## In2Ge (Fm-3m)
r2SCAN results
atomic volume: 26.5 Å³/atom

## cubic Cr2V12SiGe (No. 202)
r2SCAN results
atomic volume: 12.9 Å³/atom

## gamma-Nb4N3 (I4/mmm)
CHGNet 0.3.0 (machine-learned potential) results
atomic volume: 12.2 Å³/atom

## tetragonal Ni2CuAl intermetallic (No. 123)
PBEsol results
atomic volume: 11.2 Å³/atom

## rhombohedral Cd7S2Se2Te3 (No. 166)
PBEsol results
atomic volume: 23.6 Å³/atom

## hexagonal zirconium nitride (ZrN) (No. 194)
PET-OMAD-S (machine-learned potential) results
atomic volume: 11.7 Å³/atom
experiment: ZrN (Fm-3m): volume = 11.99 Å³/atom (diffraction)

## orthorhombic MnPt4CoNi3 intermetallic (No. 44), biaxially strained by +2% in the (001) plane
PBEsol results
atomic volume: 13.2 Å³/atom

## tetragonal cobalt platinum nickel silicide (CoPtNi2Si4) (No. 107), biaxially strained by +2.4% in the (001) plane
MACE-MPA-0 (machine-learned potential) results
atomic volume: 12.6 Å³/atom

## hexagonal Cu6ZnGa intermetallic (No. 187)
PBEsol results
atomic volume: 12.0 Å³/atom

## tetragonal AgCu2Al intermetallic (No. 123)
PBEsol results
atomic volume: 13.5 Å³/atom

## triclinic C12H16Cl2CuN4O8 (No. 2)
HSE06+D3(BJ) results
atomic volume: 9.7 Å³/atom
experiment: volume = 9.97 Å³/atom (293 K, diffraction)

## half-Heusler CuMgSb, biaxially strained by -1.5% in the (001) plane
LDA results
atomic volume: 18.9 Å³/atom
experiment: unstrained CuMgSb (F-43m): volume = 19.55 Å³/atom (diffraction)

## BaPbMnZn2As2O2 (I4mm)
r2SCAN results
atomic volume: 18.7 Å³/atom

## monoclinic Ni8As2P (No. 12)
PBEsol results
atomic volume: 11.2 Å³/atom

## monoclinic Ca8Ni3Pt intermetallic (No. 6), [001] axis strained uniaxially by -2.4%
r2SCAN results
atomic volume: 28.9 Å³/atom

## orthorhombic CdK2SiTe4 (No. 42), biaxially strained by +1.5% in the (010) plane
PET-OMAD-S (machine-learned potential) results
atomic volume: 32.3 Å³/atom